Calculated properties

Calculations on K2CAs2 [C2/m, #12] with MACE-MPA-0 (machine-learned potential) yield a volume per atom of 31 Å^3/atom.
Calculations on La2NiO4 [I4/mmm] (+2% biaxial strain in the (001) plane) with GGA-PBEsol (remark: doubtful) yield a volume per atom of 13 Å^3/atom. Measurements on unstrained La2NiO4 (I4/mmm) find a volume of 13.61 Å³/atom (diffraction).
Calculations on C14H14N4O4 [P-1] (+4.5% biaxial strain in the (100) plane) with PET-OMAD-S+D3(BJ) (machine-learned potential) yield a volume per atom of 9 Å^3/atom. In the lab, unstrained C14H14N4O4 (P-1) shows a volume of 9.93 Å³/atom (298 K, diffraction).
With GGA-PBEsol, we obtain for nickel manganese antimonide (Ni5Mn2Sb) [I4/mmm, #139] a volume per atom of 12 Å^3/atom.
Calculations on Cu4ZnHgSn2Se6Te2 [Cm, #8] (+3% strain applied along the [010] axis) with PET-OMAD-S (machine-learned potential) yield a volume per atom of 25 Å^3/atom.
With r2SCAN+rVV10, we obtain for PtSSe [P3m1, #156] a volume per atom of 20 Å^3/atom.
Calculations on ZrRh6Al intermetallic [P4/mmm, #123] (+1% biaxial strain parallel to (001)) with SevenNet-0 (machine-learned potential) yield a volume per atom of 15 Å^3/atom.
With GGA-PBEsol, we obtain for Pt4Fe4Ga intermetallic [I4/mmm, #139] a volume per atom of 13 Å^3/atom.
With r2SCAN+rVV10, we obtain for Zr3HfSe2Te6 [P2/m, #10] (-2.4% biaxial strain parallel to (010)) a volume per atom of 29 Å^3/atom.
With r²SCAN, we obtain for titanium indium nitride (Ti2InN) [R3m, #160] (-3% biaxial strain parallel to (11-20)) a volume per atom of 14 Å^3/atom.
Calculations on zirconium titanium ruthenium nitride (Zr2Ti2Ru3N7) [R3m, #160] with r²SCAN yield a volume per atom of 10 Å^3/atom.
Calculations on CuGePSe [R3m, #160] (+1.5% biaxial strain parallel to (10-10)) with GGA-PBEsol yield a volume per atom of 21 Å^3/atom.
With HISS+SOC, we obtain for Pd6AuLi intermetallic [P4/mmm, #123] a volume per atom of 15 Å^3/atom.
With GGA-PBEsol, we obtain for HgB2GeO6 [R-3, #148] a volume per atom of 10 Å^3/atom.
With EAM (force field), we obtain for WMo8 intermetallic [I4/mmm, #139] a volume per atom of 16 Å^3/atom.
Calculations on Cu2ZnSiO2Se2 [Fmm2, #42] (P = 8 GPa) with GGA-PBEsol yield a volume per atom of 14 Å^3/atom.
With r²SCAN, we obtain for LaLuH2O2S2 [Pm, #6] a volume per atom of 16 Å^3/atom.
Calculations on HfTi3Co2Au2 intermetallic [Cm, #8] (P = 5 GPa) with r²SCAN yield a volume per atom of 15 Å^3/atom.
With GFN1-xTB (tight binding), we obtain for hcp Cu (+3% biaxial strain parallel to (0001)) a volume per atom of 14 Å^3/atom. Experimentally, unstrained Cu (Fm-3m) has a volume of 11.50 Å³/atom (diffraction).
With r²SCAN, we obtain for IrSn2 intermetallic [Fm-3m, #225] (+1.6% biaxial strain parallel to (001)) a volume per atom of 22 Å^3/atom. When unstrained IrSn2 (Fm-3m) is measured, the volume is 21.22 Å³/atom (diffraction).
Calculations on C3Se2 [Cmce, #64] with rev-vdW-DF2 yield a volume per atom of 22 Å^3/atom.
With GGA-PBEsol, we obtain for MoCd12 [Im-3] a volume per atom of 21 Å^3/atom.
Calculations on gallium tantalum oxide (GaTaO4) [Cmmm, #65] with r²SCAN yield a volume per atom of 11 Å^3/atom.
With GGA-PBEsol, we obtain for BaAg2SnSe3Te [P1, #1] (-3% biaxial strain parallel to (001)) a volume per atom of 27 Å^3/atom.